HSE06 predicts that hexagonal AgCd5 [P-6m2, hexagonal] has a mean atomic volume of 20.9 Å³ per atom.

PBEsol gives orthorhombic Nb3HfCN3 [Amm2, orthorhombic] a lowest zone-center optical phonon frequency (negative if imaginary) of 100.5 cm⁻¹.

LDA+U predicts that cubic ZnMnIn2F6 [Fm-3m, cubic] (remark: without LO-TO splitting) has a maximum zone-center phonon frequency (no LO-TO splitting) of 509 cm⁻¹.

HSE06 gives trigonal ordered Ga2BiAs0.5Sb0.5 [P3m1, trigonal] a lowest zone-center optical phonon frequency (negative if imaginary) of 28.38 cm⁻¹.

r2SCAN+SOC gives orthorhombic AuPtPdHf [F222, orthorhombic] (remark: doubtful: it includes the strain energy of another functional's geometry) an alloy formation enthalpy from the I4/mmm parent compounds HfPd2Au and HfPt2Au of -11.62 meV/atom.

r2SCAN+SOC predicts that monoclinic SnAu2Ag3 [C2, monoclinic] has a formation energy per atom of -0.03 eV/atom.

PBEsol gives MgZnO2 [P-4m2] (-2% uniaxial strain along [001]) a calculated min. direct gap of 1.944 eV. In the lab, MgZnO2 (alloy, P63mc) shows a band gap of 4.5 eV (film).

CHGNet 0.3.0 (machine-learned potential) gives Cr2Mn [Cmcm] (-1.6% biaxial strain in the (010) plane) (remark: without LO-TO splitting) a maximum zone-center phonon frequency (no LO-TO splitting) of 212 cm⁻¹.

rVV10 predicts that tetragonal V3S2 [I4/mmm, tetragonal] (3 GPa) has a N(E) within ~0.2 eV of EF of 0.712 states/eV per atom.

WC predicts that orthorhombic AuAs [Cmcm, orthorhombic] has a mean atomic volume of 21.4 Å³ per atom.

MACE-MPA-0 (machine-learned potential) predicts that tetragonal Ga3AgBa [I4mm, tetragonal] (under biaxial strain of +2.4% in the (001) plane, other dimensions fixed) (remark: without LO-TO splitting) has a maximum zone-center phonon frequency (no LO-TO splitting) of 132 cm⁻¹.

r2SCAN50 gives tetragonal ordered CdS0.2Te0.8 [I-4m2, tetragonal] a calculated min. direct gap of 3.737 eV.